| Formula | Symmetry | Case | Theory | Remark | Result | lab value |
|---|---|---|---|---|---|---|
| CaCuP | P63/mmc | - | DFT-LDA | - | DOS within ~0.2 eV of EF 0.163 states/eV per atom | - |
| ordered Hf0.5Ti0.5GeTe4 | Cm | neutral germanium vacancy (V_Ge) (next to 3 Te and 1 Ti), 36-atom cell | vdW-DF-C09 | doubtful | cell spin magnetic moment 0.219 Bohr magnetons; max. atomic spin moment ms 0.078 Bohr magnetons | - |
| Ga3NAs2 | Imm2 | (100) surface, 3.8 Å film | GGA-PBE | - | surface energy γ 0.37 J/m² | - |
| MgNi2Sn | Fm-3m | (110) surface, 4.4 Å film | GGA-PBE | - | workfunction 3.81 eV | - |
| akdalaite (HAl5O8) | - | neutral oxygen vacancy (V_O) (site 2 of 4), 28-atom cell, from the pure elements | MACE-MPA-0+D3(BJ) (machine-learned potential) | - | E_form 8.02 eV | - |
| Mo | - | film with its surfaces parallel to the (110) planes, about 9 Å thick, with W for the outermost Mo | GGA-PBEsol | - | DOS within ~0.2 eV of EF 0.747 states/eV per atom | - |
| PbLi2Sn | Fm-3m | (110) surface, 9.9 Å film | HSE | doubtful: the step to a band edge, which was taken from another method's bands, may not hold here | calculated bandgap energy 0.00 eV | - |
| cubic Mg2Si(110) surface | - | 11.2 Å film | HSE06@PBE | - | ionisation energy 4.24 eV | - |
| ilmenite LiNbO3 | - | - | GGA-PBEsol | - | cell parameter a 5.193 Å; lattice parameter c 14.16 Å; density 4.456 g/cm^3; mean NN distance 1.936 Å; mean separation ⟨d⟩ between niobium and its 6 closest neighbors 2.002 Å | a = 5.212, c = 14.356 Å (diffraction); LiNbO3 (R3c): density 4.65 g/cm³ (single crystal, 298 K) |
| Al | Fm-3m | In substituting for Al, 6.25% In | GGA-PBE | - | DOS within ~0.4 eV of EF 0.400 states/eV per atom | - |
| ordered Ba0.5Ca0.5AlGa3 | C222 | - | GGA-PBE | - | mean separation ⟨d⟩ between gallium and its 4 closest neighbors 2.660 Å | - |
| MgAg | R-3m | (10-10) surface, 3.5 Å film | GGA-PBEsol | - | workfunction 3.79 eV | - |